Benchmark for full-Heusler Co2CrGa

Volume. Calculations give 11.73 Å³/atom with MACE-MPA-0 (machine-learned potential), 11.71 Å³/atom with PET-OMat-S (machine-learned potential), 10.98 Å³/atom with DFT (LDA), 11.41 Å³/atom with DFT-r2SCAN, 11.71 Å³/atom with DFT-PBE and 11.22 Å³/atom with DFT-PBEsol. Measurements give 12.23 Å³/atom (diffraction).

Net moment. Calculations give 0.753 μB/atom with DFT-PBEsol, 0.775 μB/atom with DFT-r2SCAN, 0.748 μB/atom with DFT (LDA), 0.757 μB/atom with DFT-PBE and 0.755 μB/atom with AM05. Measurements give 0.7525 μB (saturation moment per atom) and 0.752 μB (saturation moment per atom, L2_1 Heusler).

Lattice constant a. Calculations give 5.673 Å with DFT-r2SCAN and 5.643 Å with DFT-PBEsol. Experiment gives 5.765 Å (polycrystal, 295 K, powder X-ray diffraction) and 5.805 Å (Heusler).